{"compound": "SrMoF6", "space_group": "P312", "system": "+1.6% biaxial strain in the (11-20) plane", "method": "HSE", "remark": "doubtful: the cells may differ in a second way, such as a distortion that only some of them made, so their differences needn't come from the stated change", "wavenumber of the lowest-lying optical phonon at the Brillouin zone centre (negative if imaginary) [cm-1]": 61.93}
{"compound": "Li4CdN2", "space_group": "R-3m", "method": "PET-OMat-S (machine-learned potential)", "elastic modulus C44 [GPa]": 35.15, "isotropic Poisson ratio (VRH)": 0.222, "isotropic aggregate VP [km/s]": 5.796, "polycrystalline shear wave velocity [km/s]": 3.466, "Debye temperature (elastic) [K]": 509.8}
{"compound": "Al2TeSe4", "space_group": "I4/m, tetragonal", "system": "-2% uniaxial strain parallel to [110]", "method": "PBEsol+D3(BJ)", "energy relative to the unstrained structure [meV/atom]": 1.805, "uniaxial tensile stress (negative in compression) [GPa]": -1.224}
{"compound": "Rb2Li2CaZnSe4", "space_group": "C222", "method": "SCAN+rVV10", "volume per atom [Å³ per atom]": 27.0}
{"compound": "CdAl2Se4", "space_group": "P-42m, tetragonal", "system": "at the lattice parameters of CuAl2Se4", "method": "HSE", "theoretical lowest direct bandgap [eV]": 3.204, "expt.": "CdAl2Se4 (I-4): optical gap 2.95 eV (assuming a direct transition, at room temperature, by optical transmittance and reflectance, on a single crystal)"}
{"compound": "HRhS2", "space_group": "Pmn2_1, orthorhombic", "method": "PET-OMAD-S+D3(BJ) (machine-learned potential)", "GH [GPa]": 32.19, "Hill-averaged Young's modulus [GPa]": 80.92, "isotropic Poisson ratio (VRH)": 0.257}
{"compound": "V3Mo5", "space_group": "P4/mmm, tetragonal", "method": "GGA-PBEsol", "formation energy from the elements [eV/atom]": -0.13}
{"compound": "Y2AgGa", "space_group": "P4/mmm, tetragonal", "method": "GGA-PBEsol", "electron-phonon resistivity at 300 K [μΩ cm]": 34.9}
{"compound": "LiNbO3-type ZnSnO3", "system": "+1% biaxial strain parallel to (11-20)", "method": "BLYP", "volume per atom [Å³ per atom]": 12.3}
{"compound": "CsCu2BiCl6", "space_group": "R-3, rhombohedral", "system": "-2% uniaxial strain parallel to [0001]", "method": "LDA", "theoretical lowest direct bandgap [eV]": 1.954}
{"compound": "Mg2Hg4Te5Se", "space_group": "Cm", "method": "HSE", "D_calc [g/cm^3]": 6.462, "mean distance to the closest neighbouring atom [Å]": 2.743, "lattice parameter a [Å]": 7.893, "unit-cell edge length b [Å]": 13.68, "c lattice constant [Å]": 7.893, "conventional-cell β [deg]": 109.0}
{"compound": "In5P4Sb", "space_group": "R3m", "method": "r²SCAN", "lattice parameter a [Å]": 4.263, "c lattice constant [Å]": 52.44, "D_calc [g/cm^3]": 4.947, "mean distance to the closest neighbouring atom [Å]": 2.580}
{"compound": "Ti2PtRhCu2Al2", "space_group": "P-4m2, tetragonal", "method": "SevenNet-0 (machine-learned potential)", "remark": "doubtful: it relaxed to a cell whose proportions differ from the given one's by over 8%", "wavenumber of the lowest-lying optical phonon at the Brillouin zone centre (negative if imaginary) [cm-1]": 34.77}
{"compound": "Y2Ru2Zn", "space_group": "Immm, orthorhombic", "system": "applied [010]–[100] shear of +1.2%", "method": "r²SCAN+rVV10", "average DOS within approximately ±0.2 eV of the Fermi level [states/eV per atom]": 0.804, "energy relative to the unstrained structure [meV/atom]": 0.385, "tangential stress [GPa]": 0.532}
{"compound": "MgCd3S2Se2", "space_group": "Pm", "method": "HSE", "volume per atom [Å³ per atom]": 26.5}
{"compound": "Ca4Po3S", "space_group": "Pm-3m, cubic", "method": "r²SCAN", "CBM effective mass [m_0]": 0.36}